HSE06@PBE gives Cs$_4$SnPb$_3$Br$_{12}$ (cesium tin lead bromide) in #229 a calculated smallest direct gap of 1.775 eV.
DFT (PBEsol) predicts that a 2D sheet of Hf$_4$Se$_3$S$_5$ (biaxially strained in plane by -1.2%) has a calculated smallest direct gap of 0.440 eV.
DFT (PBE) predicts that t-ZrO$_2$ has a calculated smallest direct gap of 4.163 eV. Experimentally, ZrO2 (tetragonal, P42/nmc) has a smallest direct gap of 5.87 eV (film, nanostructure, 5 nm layers in Al2O3 nanolaminate, Al2O3 absorption subtracted, optical transmission and reflection).
PBE0 gives AgBiPCl in #31 (remark: doubtful: the result may have an error that comes from the set-up or the analysis) a calculated smallest direct gap of 1.100 eV.
vdW-DF gives BVO$_4$ in #82 (under uniaxial strain of +1.6% in the [110] direction, other dimensions fixed) a calculated smallest direct gap of 2.784 eV.
DFT (r2SCAN) gives Sc$_5$YN$_6$ (scandium yttrium nitride) in #12 a calculated smallest direct gap of 1.087 eV.
DFT (PBEsol) gives Sr$_2$BiTaO$_6$ (strontium bismuth tantalum oxide) in #38 a calculated smallest direct gap of 1.629 eV.
r2SCAN+D3(BJ)-ATM gives Cs$_2$SeBr$_6$ in #225 a calculated smallest direct gap of 2.332 eV.
DFT-LDA predicts that Ge$_3$SiO$_8$ in #148 (biaxial ε$_∥$ = -1.2%, (0001) plane) has a calculated smallest direct gap of 1.815 eV.
DFT (PBE) predicts that LaPb$_2$TaO$_6$ (lanthanum lead tantalum oxide) in #12 (biaxially strained by +3% in the (001) plane, cell otherwise fixed) has a calculated smallest direct gap of 2.094 eV.
HSE06@PBE predicts that Ge4S2SeTe in Cm (+3% uniaxial strain along [001], other dimensions held) has a calculated smallest direct gap of 0.651 eV.
PBE0 gives Cu$_2$WS$_2$Se$_2$ in #42 (+1.6% [010] uniaxial strain) a calculated smallest direct gap of 2.790 eV.
DFT (PBEsol) gives Lu$_2$GaYO$_6$ (lutetium gallium yttrium oxide) in #187 a calculated smallest direct gap of 3.241 eV.
PBE0@PBE predicts that beta-Ge3N4 in P63/m has a calculated smallest direct gap of 4.369 eV.
GW (G0W0@LDA) predicts that HfTiO$_4$ (hafnium titanium oxide) in #115 (at the lattice parameters of HfZrO$_4$) has a calculated smallest direct gap of 3.684 eV.
PBE0@PBE predicts that In$_2$Ga$_2$SiO$_8$ in #12 has a calculated smallest direct gap of 4.300 eV.
PBE+D3(BJ) gives PbZrN$_2$ (lead zirconium nitride) in #156 (6 GPa) a calculated smallest direct gap of 0.591 eV.
HSE06@PBE predicts that Cs$_2$SiF$_6$ in #225 (10 GPa) has a calculated smallest direct gap of 10.54 eV.
PBEsol+D3(BJ) predicts that InS (indium sulfide) in #187 has a calculated smallest direct gap of 0.771 eV. In experiments on InS (β, orthorhombic), the smallest direct gap is 2.58 eV.
GW (G0W0@PBE) gives HgTe in P3221 (+1.5% biaxial strain in the (0001) plane) a calculated smallest direct gap of 0.820 eV. As measured, unstrained HgTe (F-43m) has a band gap of 0 eV (a semimetal, at an unstated temperature).
HSEsol predicts that Al$_2$Ge$_2$O$_5$ in #164 has a calculated smallest direct gap of 1.025 eV.
GW (G0W0@PBE) gives rock-salt BaS in Fm-3m a calculated smallest direct gap of 3.713 eV. Experiment gives it a smallest direct gap of 3.94 eV (NaCl type, single crystal, 2 K, direct gap at X point).
HSE06@PBE predicts that cubic spinel ZnIn$_2$O$_4$ has a calculated smallest direct gap of 2.904 eV.
PBE0@PBE predicts that LaLuTaNbO$_8$ in #3 (biaxial ε$_∥$ = -1%, (010) plane) has a calculated smallest direct gap of 6.439 eV.
HSE06@PBE predicts that 2H-SiC (biaxial ε$_∥$ = -1.5%, (10$\bar{1}$0) plane) has a calculated smallest direct gap of 5.002 eV. In experiments on unstrained SiC (cubic, F-43m), the smallest direct gap is 6.0 eV (300 K).
DFT (r2SCAN) gives Y$_2$GeSiO$_7$ in #8 a calculated smallest direct gap of 5.142 eV.
DFT (PBEsol) predicts that CsRbCa2I6 in P4/mmm (on the lattice of CsRbPb2I6) has a calculated smallest direct gap of 3.739 eV.
HSE06@PBE predicts that Ga$_5$AlP$_6$ (gallium aluminum phosphide) in #8 (under uniaxial strain of -3% in the [010] direction, other dimensions fixed) has a calculated smallest direct gap of 2.514 eV.
HSEsol gives MgZnAl4O8 in F-43m a calculated smallest direct gap of 6.222 eV.
DFT (PBE) predicts that BeZnSe2 in P3m1 has a calculated smallest direct gap of 2.117 eV.
GW (G0W0@PBE) gives cubic BaTiO3 in Pm-3m (-1% biaxial strain in the (111) plane) a calculated smallest direct gap of 3.131 eV. Experiment gives unstrained BaTiO3 (Pm-3m) a band gap of 3.41 eV (thermal gap from high-temperature equilibrium conductivity (above 600 C), conductivity minimum vs PO2).
hybrid DFT (HSE06) gives MoSeTe in #160 a calculated smallest direct gap of 1.800 eV.